First-principles data

| formula | symmetry | system | functional | remark | result | experimental value |
|---|---|---|---|---|---|---|
| BaSrZr2O6 | Cmmm | - | DFT-HSE06 | - | theoretical minimum direct band gap 4.97 eV | - |
| orthorhombic Rh4Pt | No. 71 | - | DFT-r2SCAN | - | V/N 14.0 Å³/atom | - |
| spinel Sn3N4 | Fd-3m | (100) surface | r2SCAN+rVV10 | about 0.6 eV more on a face of like energy | electron affinity E_ea calculated with a semilocal XC functional 4.92 eV; depth of the valence band maximum below the vacuum level in semilocal DFT 5.89 eV | Sn3N4 (Fd-3m): ionisation energy 5.9 eV (film) |
| orthorhombic La5Sn2Te2 | No. 64 | - | DFT-r2SCAN | - | largest site-resolved magnetic moment 0.28 μ_B; saturation magnetisation μ_0M_s 0.00 T; magnitude of the spin polarisation of the Fermi-level density of states 0.00 %; energy gain of the FM state over the most stable alternative spin configuration -14 meV per magnetic atom | - |
| trigonal Lu8Y7CrO24 | No. 164 | - | r2SCAN0 | - | V/N 14.2 Å³/atom | - |
| Hf3Pd3Al2 | Cmcm | - | DFT-r2SCAN | - | net magnetization 0.00 Bohr magnetons per atom | - |
| rhombohedral C3S | No. 160 | - | r2SCAN+rVV10 | - | calculated density 3.12 g/cm³; E_compound − E_competing phases 51 meV atom⁻¹; cohesive energy E_c 6.16 eV/atom | density 3.224 g/cm³ (hexagonal) |
| rhombohedral Cd3Al2Se6 | No. 146 | - | DFT-HSE06 | - | theoretical minimum direct band gap 2.41 eV | - |
| monoclinic ZnInAsTe | No. 9 | - | HSE06+D3 | - | net magnetization 0.00 Bohr magnetons per atom | - |
| orthorhombic Pd2GaTe | No. 26 | - | DFT-r2SCAN | - | net magnetization 0.00 Bohr magnetons per atom | - |
| monoclinic BiSb3Se6 | No. 11 | - | r2SCAN+rVV10 | - | calculated density 6.23 g/cm³; E_compound − E_competing phases 4 meV atom⁻¹; cohesive energy E_c 3.04 eV/atom | - |
| tetragonal ZrCuGe2 | No. 129 | - | DFT-r2SCAN | - | V/N 16.5 Å³/atom | - |
| CsCl-type ScRh(1 1 0) slab | - | - | DFT-r2SCAN | - | vacuum work function 3.98 eV | - |
| monoclinic Mg15TaSi16O48 | No. 8 | - | DFT-r2SCAN | - | V/N 8.5 Å³/atom | - |
| cubic La3Sb5O12 | No. 217 | - | DFT-HSE06 | - | theoretical minimum direct band gap 4.35 eV; bandgap calculated with spin–orbit coupling (SOC) 4.34 eV; calculated density 5.77 g/cm³; E_compound − E_competing phases -38 meV atom⁻¹ | - |
| BaPd2Ge | Pnma | - | DFT-r2SCAN | - | bulk modulus K 77 GPa | - |
| orthorhombic Gd2AgSi3 | No. 44 | - | r2SCAN+rVV10 | - | V/N 20.0 Å³/atom | - |
| triclinic RuBe7Ge8As16 | No. 1 | - | DFT-r2SCAN | - | theoretical bandgap 0.18 eV | - |
| tetragonal WMoSi4(1 1 0) slab | No. 123 | - | the study of adsorption in HSE06 (starting from r2SCAN's structures) | - | adsorption energy E_ads of O at the HSE06 level -0.973 eV | - |
| HoSBr | Pmmn | - | DFT-HSE06 | 4f levels left out | theoretical bandgap 3.77 eV | - |
| CaPdO2 | C2/m | - | GW (G0W0 from r2SCAN) | - | theoretical bandgap 2.75 eV | - |
| Nb5CuSn3 | P63/mcm | (10-10) surface | r2SCAN+rVV10 | - | vacuum work function 4.56 eV | - |
| orthorhombic RbIn3O5 | No. 62 | - | DFT-r2SCAN | - | bulk modulus K 85 GPa | - |
| triclinic Ba15SnTe8O40 | No. 1 | - | r2SCANh | - | theoretical bandgap 3.68 eV | - |
| orthorhombic AlGeP | No. 44 | - | r2SCAN+rVV10 | - | net magnetization 0.00 Bohr magnetons per atom | - |
| rhombohedral Y4Ti3SnO14 | No. 166 | - | r2SCAN+U | - | modulus of rigidity (G) 108 GPa; Young's modulus E 275 GPa | - |
| hexagonal Y5Ge3 | No. 193 | - | revTPSS | - | V/N 24.7 Å³/atom | - |
| ilmenite-type magnesium metagermanate | - | - | DFT-r2SCAN | - | theoretical bandgap 4.86 eV | MgGeO3 (Pbca): optical gap 5.68 eV (polycrystal, 295 K, diffuse reflectance) |
| orthorhombic Y2Co2Ga | No. 71 | neutral Y vacancy (V_{Y}), Y-rich chemical potentials | DFT-r2SCAN | - | formation energy E_f 2.10 eV | - |
| Hg2C | Pn-3m | - | r2SCAN+rVV10 | - | calculated density 11.68 g/cm³; cohesive energy E_c 2.22 eV/atom | - |
| cubic Laves phase yttrium dialuminide | - | - | r2SCAN, harmonic | - | min ω_opt(Γ) (r2SCAN, < 0 if imaginary) 163 cm^-1; maximum Γ-point phonon frequency ω_max (r²SCAN, no non-analytic term correction) 391 cm^-1; ω_min at cell-doubling q-points (r2SCAN, negative if imaginary) 114 cm^-1; softest unstable phonon frequency calculated with the r2SCAN functional (negative, or 0 if there is none) 0 cm^-1; highest phonon frequency calculated with r2SCAN 391 cm^-1; avg. phonon freq. (DFT, r2SCAN) 209 cm^-1 | - |
| tetragonal MnCu12Ga3 | No. 123 | - | DFT-r2SCAN | - | calculated density 8.73 g/cm³; E_compound − E_competing phases 29 meV atom⁻¹; cohesive energy E_c 3.73 eV/atom; Fermi-level density of states 0.29 per eV per atom | - |